First-principles data

rhombohedral ordered Al1.5Ga0.5O3 [R-3], ordered R-3 structure with 50% unlike-atom pairs / GGA-PBEsol / E_form -2.84 eV atom⁻¹
cubic Ag3SbTe4 [Pm-3m] / revPBE (remark: doubtful: it includes the strain energy of another functional's geometry) / E_form 0.11 eV atom⁻¹
SnHgSeTe [Pm] / LDA / E_form -0.21 eV atom⁻¹
Zn6Se5Te [P3m1] / revPBE (remark: doubtful: it includes the strain energy of another functional's geometry) / E_form -0.64 eV atom⁻¹
cubic InMgLi2 [Fm-3m] / GGA-PBEsol / E_form -0.26 eV atom⁻¹
Ag2NiSn [Fm-3m] / r²SCAN (remark: doubtful: it includes the strain energy of another functional's geometry) / E_form 0.24 eV atom⁻¹
hexagonal Nb2VN3 [P-62m] / optB88-vdW (remark: doubtful: it includes the strain energy of another functional's geometry) / E_form -1.34 eV atom⁻¹
hexagonal AlSb [P-6m2] / LDA / E_form 0.25 eV atom⁻¹; vs experiment: AlSb (F-43m): formation enthalpy = -50.4 kJ/mol
GaBNSb [R3m] / GGA-PBEsol / E_form 0.02 eV atom⁻¹
Tb4Fe7Ge6 [Im-3m] / GGA-PBE / E_form -0.38 eV atom⁻¹
trigonal ordered MoS0.5Se1.5 [P3m1] / GGA-PBE (remark: doubtful: it includes the strain energy of another functional's geometry) / E_form -0.70 eV atom⁻¹
hexagonal InP [P-6m2] / GGA-PBEsol / E_form 0.14 eV atom⁻¹; vs experiment: InP (F-43m): formation enthalpy = -88.7 kJ/mol, or -0.46 eV/atom (298 K)